Within r²SCAN, Ir7NiGe4 [C2/m] is found to have a ΔHf of -0.1 eV/atom.
Within r²SCAN, LuScC3N6 [R3] is found to have a ΔHf of -0.9 eV/atom.
Within r2SCAN+D3(BJ)-ATM, LuRbFr2F6 [Fm-3m] is found to have a ΔHf of -3.6 eV/atom.
Within BLYP, Sr2AgGa [Amm2] (remark: doubtful: it includes the strain energy of another functional's geometry) is found to have a ΔHf of -0.5 eV/atom.
Cu2ZnGa2Se3S2 [Cm] was studied in LDA, where its ΔHf equals -0.6 eV/atom.
Within SCAN, Ba2LiAg3Ge4 [P-4m2] (remark: doubtful: it includes the strain energy of another functional's geometry) is found to have a ΔHf of -0.4 eV/atom.
Within MACE-MPA-0+D3(BJ) (machine-learned potential), a 2D slab of ZrCu2S3 [P21/m] (1 layer) is found to have a ΔHf of -0.7 eV/atom.
A sheet of VSe2 [P63/mmc] (1 layer) was studied in r2SCAN+D3(BJ), where its ΔHf equals -0.7 eV/atom.
Within MACE-MPA-0 (machine-learned potential), MgY5Sc4 [P4/mmm] is found to have a ΔHf of 0.0 eV/atom.
SnP2 [Pa-3] was studied in GGA-PBEsol, where its ΔHf equals 0.0 eV/atom.
La2CoRh3Pt6 [C2/m] was studied in SevenNet-0 (machine-learned potential) (remark: not the ground state), where its ΔHf equals -0.6 eV/atom.
SmScO3 [Pnma] was studied in GGA-PBEsol, where its ΔHf equals -3.4 eV/atom.
Measurements on Rb2SnCl6 (Fm-3m) find a formation enthalpy of -1529 kJ/mol (powder, 298 K, solution calorimetry). vacancy-ordered double perovskite rubidium hexachlorostannate [Fm-3m] was studied in OFR2, where its ΔHf equals -1.6 eV/atom.
Within MACE-MPA-0 (machine-learned potential), B3AlNP3 [Amm2] is found to have a ΔHf of -0.4 eV/atom.
NaAgGa2Se4 [I-4] was studied in WC (remark: doubtful: it includes the strain energy of another functional's geometry), where its ΔHf equals -0.6 eV/atom.
CaCs2Se2 [Ibam] was studied in r2SCAN+SOC (remark: doubtful: it includes the strain energy of another functional's geometry), where its ΔHf equals -1.7 eV/atom.
orthorhombic LaGaO3 [Pnma] was studied in MACE-MPA-0 (machine-learned potential), where its ΔHf equals -2.8 eV/atom.
In2Hf6N [P-3m1] was studied in rev-vdW-DF2 (remark: doubtful: it includes the strain energy of another functional's geometry), where its ΔHf equals -0.6 eV/atom.
MgCaS2O8 [P-3m1] was studied in r²SCAN, where its ΔHf equals -2.3 eV/atom.
Within HSE, NiPd3PtFe5 [P4mm] (remark: doubtful: it includes the strain energy of another functional's geometry) is found to have a ΔHf of -0.3 eV/atom.
Zr2HfN [R-3m] was studied in HSE (remark: doubtful: it includes the strain energy of another functional's geometry), where its ΔHf equals -0.9 eV/atom.
Ta8V8Fe5Co3 [P422] was studied in MACE-MPA-0 (machine-learned potential), where its ΔHf equals -0.1 eV/atom.
Na4RbCsAsP [C2] was studied in r2SCAN+D3(BJ) (remark: doubtful: it includes the strain energy of another functional's geometry), where its ΔHf equals -0.5 eV/atom.
In3ScLi4Te8 [C2/m] was studied in MS0 (remark: doubtful: it includes the strain energy of another functional's geometry), where its ΔHf equals -0.7 eV/atom.
Within GGA-PBEsol, Mg2ZrRh [I4/mmm] is found to have a ΔHf of -0.3 eV/atom.
Within HSE06+D3(BJ), Ti3VTe8 [R-3m] (remark: doubtful: it includes the strain energy of another functional's geometry) is found to have a ΔHf of -0.7 eV/atom.
Within PET-MAD-S 1.6 (machine-learned potential), Sn3Au2 [P63/mmc] is found to have a ΔHf of -0.1 eV/atom.
Within r2SCAN+D3(BJ), Ga2In2SSe3 [Pm] is found to have a ΔHf of -0.7 eV/atom.
Within PET-OMat-S (machine-learned potential), Zn2CdMgTe4 [R3m] is found to have a ΔHf of -0.6 eV/atom.
Ba3Sr3Ir3AlGa2 [Cm] was studied in GGA-PBEsol, where its ΔHf equals -0.4 eV/atom.
Within GGA-PBEsol, Cd6MgSeTe6 [R3m] is found to have a ΔHf of -0.5 eV/atom.
Sn3AlAg12 [P4/mmm] was studied in optB86b-vdW (remark: doubtful: it includes the strain energy of another functional's geometry), where its ΔHf equals 0.0 eV/atom.